Computed values

1. spinel VMg₂O₄, Na replacing Mg (Na_Mg), on 1 of 8 sublattice sites: DFT-PBEsol substitution energy 1.25 eV
2. TiZr₃Se₁₂ in Cm, no. 8: MACE-MPA-0 (machine-learned potential) (remark: doubtful: it includes the strain energy of another functional's geometry) ΔE_mix vs. P21/m ZrSe₃ and P21/m TiSe₃ 6.161 meV per atom
3. BaGaAlTe4, (100) film, about 8 Å thick (on the ordered crystal's own axes), with Se for the outermost Te: TASK calculated energy band gap 3.10 eV
4. CuPt₂Mo in P4/mmm, no. 123: EAM (force field) incompressibility 195 GPa
5. Zr2VFe3 in P63/mmc, (10-10) surface, 13.0 Å film: DFT-PBEsol (remark: doubtful) surface energy per unit area 2.54 J/m^2
6. KMgCuS2 in P-1, Bi substituting for S, 1 in 12: LDA+U net magnetic moment of the simulation cell (spin only) 1.001 μ_B, maximum local spin moment 0.341 μ_B
7. NiPdGe₂ in P2₁/m, no. 11: DFT-HSE06 density of states N(E) averaged over approximately EF ± 0.2 eV 0.255 states/eV per atom
8. PbSrBa₂Se₄ in P2/m, no. 10, neutral vacant Ba site (VBa) (site 2 of 2), 32-site supercell: RS-DDH (remark: doubtful: a hybrid seldom loses a moment, so this one has probably kept a false state from its start) calculated width of the largest electronic gap close to EF 2.710 eV, calculated E_gap (HOMO-LUMO) 0.000 eV, net magnetic moment of the simulation cell (spin only) 0.000 μ_B, maximum local spin moment 0.031 μ_B
9. InAg₃ in P6₃/mmc, no. 194: DFT-PBEsol atomic volume 17.7 A^3/atom; vs observed: InAg3 (Pm-3m): volume 17.79 Å³/atom (diffraction)
10. AlInS₂ in Ima2, no. 46, (010) surface, film thickness 9.0 Å: HISS calculated energy band gap 3.35 eV
11. Tl₂NaKBr₄ in P2/m, no. 10, In replacing Tl (InTl) (site 1 of 2), on 1 of 8 sublattice sites: DFT-r2SCAN cell parameter a 7.889 angstrom, lattice parameter b 4.544 angstrom, unit-cell parameter c 8.068 angstrom, average nearest-neighbor distance at the 6-coordinate dopant site 3.391 angstrom, per-atom volume change ΔV/V0 -0.083 %
12. FePtO₂ in R3̄m, no. 166, (112̄0) surface, film thickness 4.2 Å: DFT-HSE06 (remark: doubtful: the run may have ended in a false, metastable or unconverged electronic or spin state) calculated energy band gap 0.00 eV